Calculated properties

[r²SCAN] PdGaAl (space group F-43m): ΔE_f = -0.55 eV atom⁻¹
[GGA-PBEsol] ordered ZnSe0.5S0.5 (space group P-4m2), superlattice, 3/3 stacking (remark: doubtful): κ_l,avg (300 K) = 14.28 W/m·K
[PET-OMat-S+D3(BJ) (machine-learned potential)] NbTaLi2O4 (space group P-3m1), superlattice, 2/2 stacking: bulk elastic modulus = 164 GPa
[GFN1-xTB (tight binding)] SnSi6C (space group P-42m): volume per atom = 19.7 Å³ per atom
[GGA-PBEsol] LiScSSe (space group R3m) (remark: without LO-TO splitting): ω_max(Γ) = 433 cm⁻¹
[r²SCAN] GaZr2Mg (space group P4/mmm): unit cell dimension a = 4.354 Å, lattice parameter c = 4.211 Å, crystal density = 5.752 g/cm^3, average nearest-neighbor distance ⟨d_NN⟩ = 3.028 Å
[GGA-PBEsol] α-diplatinum silicide, ε_biax = +2.4% in the (100) plane, all other strains zero: D(E) averaged from about 0.2 eV below to about 0.2 eV above E_F = 0.254 states/eV per atom, average electron speed at the Fermi level = 10.56 10⁵ m/s, strain energy E_s = 24.72 meV atom⁻¹, direction-averaged in-plane stress σ_ip (positive for tension) = 10.13 GPa
[r2SCAN+D3(BJ)] ordered AlP0.5As0.5 (space group R3m), using the Ga2PAs cell parameters: computed smallest direct gap = 2.621 eV
[DFT-LDA] Sc4AsP2Te (space group Cmmm): D(E) averaged from about 0.2 eV below to about 0.2 eV above E_F = 0.261 states/eV per atom
[GGA-PBEsol] CdBeO2 (space group I-42d) (remark: without LO-TO splitting): ω_max(Γ) = 694 cm⁻¹
[HLE16] Sn2Pb2SeTe3 (space group R3m): computed smallest direct gap = 1.075 eV
[DFT-LDA] Zn2Pt2Ba (space group I4/mmm), pressurized to 3 GPa: D(E) averaged from about 0.2 eV below to about 0.2 eV above E_F = 0.374 states/eV per atom
[GGA-PBEsol] CaGeIn4O8 (space group R3m): ΔE_f = -1.73 eV atom⁻¹
[OFR2] InGa3AsBi3 (space group R3m) (remark: doubtful: it includes the strain energy of another functional's geometry): ΔE_f = -0.03 eV atom⁻¹
[evGW@r2SCAN] ordered In0.8Al0.2P (space group R3m): computed VBM–CBM gap = 1.87 eV [expt.: In0.8Al0.2P (P63mc): band gap 1.8 eV (nanostructure, 300 K, broad cathodoluminescence peak assigned to the shell)]
[GGA-PBEsol] Sn2CuIn (space group P4/mmm), on the lattice of Ag2CuIn: D(E) averaged from about 0.2 eV below to about 0.2 eV above E_F = 0.373 states/eV per atom, Drude plasma energy ħω_p averaged over directions = 11.07 eV, in-plane Drude plasma frequency = 11.24 eV, c-axis unscreened plasma energy = 10.72 eV, ⟨ρλ⟩ (orientational average) = 6.127 10⁻¹⁶ Ω m², (ρλ)_ab = 5.984 10⁻¹⁶ Ω m²
[SCAN] HfNb2Te6 (space group P-31m) (remark: doubtful: it includes the strain energy of another functional's geometry): mixing energy relative to HfTe2 and NbTe2 in the P-3m1 structure = 29.9 meV atom⁻¹
[PET-OMat-S (machine-learned potential)] ordered CdS0.25Se0.75 (space group Pm), (001) plane strained biaxially by +1.6%: strain energy E_s = 3.255 meV atom⁻¹, direction-averaged in-plane stress σ_ip (positive for tension) = 1.104 GPa
[HSE] ordered Mg0.5Hg0.5O (space group R-3m), uniaxially strained by +2% along [1-100], zero transverse strain: computed VBM–CBM gap = 3.25 eV
[DFT-LDA] Zn2Pb2STe2Se (space group Pm) (remark: doubtful: it includes the strain energy of another functional's geometry): ΔE_f = -0.35 eV atom⁻¹
[HSE] TiGeO4 (space group I-4m2), (001) plane strained biaxially by -2%: strain perpendicular to the (001) plane = 2.441 %
[r2SCAN+rVV10] TiPt2Se4Te2 (space group P-3m1) (remark: doubtful: it includes the strain energy of another functional's geometry): ΔE_f = -0.69 eV atom⁻¹
[r²SCAN] Al2In2SbAs3 (space group P-4m2), under uniaxial strain of -1.5% in the [001] direction: lowest zone-centre optic mode frequency (negative when imaginary) = 39.56 cm⁻¹
[PET-MAD-S 1.6 (machine-learned potential)] Zn3CdS3Te (space group P3m1), uniaxially strained by +1.5% along [1-100], zero transverse strain: lowest zone-centre optic mode frequency (negative when imaginary) = 41.35 cm⁻¹
[r²SCAN] HfZr3Mo4N4 (space group I4mm): ΔE_f = -1.28 eV atom⁻¹
[r²SCAN] GaRh2Co4Mo (space group P4/mmm) (remark: doubtful: the reference from which the result counts may be unsound): ΔE_f = 0.02 eV atom⁻¹
[AM05] Ta3NbAsP3 (space group Cm) (remark: doubtful: it includes the strain energy of another functional's geometry): ΔE_f = -0.93 eV atom⁻¹
[DFT-LDA] AuCoSr2P (space group P4/mmm): volume per atom = 25.6 Å³ per atom
[HSE] BeGaAlTe4 (space group I-4), +1.6% biaxial strain in the (001) plane, other dimensions held: computed VBM–CBM gap = 1.85 eV
[DFT-LDA] AlV3Nb2 (space group R-3m), (11-20) plane strained biaxially by -2.4%: D(E) averaged from about 0.2 eV below to about 0.2 eV above E_F = 1.058 states/eV per atom
[PET-OMat-S (machine-learned potential)] GaScYN3 (space group P3m1), under uniaxial strain of +0.5% in the [1-100] direction: volume per atom = 12.0 Å³ per atom
[PBEsol+U] SnCoCl5F (space group P1), pressurized to 0.5 GPa: largest local magnetic moment (spin contribution) = 2.703 μB